Computed values

Sn2Si3CGe4 (Cm, No. 8) / r2SCAN / V/N: 21.2 Å³/atom
Pd3Pt5 (I4/mmm) / PET-OMat-S (machine-learned potential) / V/N: 15.4 Å³/atom
SiC (P-6m2, No. 187), nanosheet, 1 layer / SevenNet-0 (machine-learned potential) (remark: doubtful: it includes the strain energy of another functional's geometry) / formation energy: 0.59 eV/atom
PbGeCTe (R3m), sheet, 1 layer / LDA / cleaving energy: 0.40 J/m2
PbGe4C5 (R3m, No. 160) / PBEsol / formation energy: 0.68 eV/atom
InGaSSe, v_Ga^{0} in a sheet, 36-atom cell / HSEsol / calculated maximum gap around the Fermi energy: 1.786 eV / net spin magnetic moment per cell: 1 μB / maximum local spin moment: 0.058 μB
Ba2SrCaTi4O12 (I4/mmm) / LDA (remark: doubtful: the cell and its end members may not have kept one structure) / enthalpy of mixing ΔH_mix from the P4/mmm end members BaSrTi2O6 and BaCaTi2O6: 0.928 meV/atom
Cd2HgTe3 (I-4m2), (100) surface, 9.4 Å film / WC / electron affinity (EA): 4.21 eV
TiTaAl4 (Amm2, No. 38) / SevenNet-l3i5 (machine-learned potential) / lowest optical-branch frequency at the BZ center (negative for an imaginary mode): 137.7 cm⁻¹
InAlS3 (Cm), sheet, 2 layers / PBE+D3(BJ) (remark: doubtful) / electron affinity (EA): 5.35 eV
wurtzite InP, Cd_In, 1 in 18 / SevenNet-l3i5 (machine-learned potential) / substitution energy E_sub: 0.44 eV
Pt2B (P63/mmc), (10-10) surface, 10.2 Å film / PBE / work function Φ: 5.26 eV
WMo7N8 (P-6m2) / PBEsol / D(E) averaged from about 0.4 eV below to about 0.4 eV above EF: 0.394 states/eV per atom
InAlSbAs (P3m1, No. 156), v_Al^{0} (next to 4 As), 36-atom cell / LDA (remark: doubtful: the moment doesn't fit the electron count, so bands are partly filled on this k-mesh) / net spin magnetic moment per cell: 1.889 μB / maximum local spin moment: 0.351 μB
LiSbO2 (P4mm, No. 99), nanosheet, 2 layers / rVV10 (remark: doubtful) / ionization potential: 4.83 eV
KFeF3 (I4/mcm, No. 140) / LDA / D(E) averaged from about 0.4 eV below to about 0.4 eV above EF: 0.647 states/eV per atom / DOS spin polarization near EF: -99.98 % / maximum local spin moment: 3.634 μB [measured: KFeF3 (Pm-3m): ordered moment = 4.42 μB (for Fe)]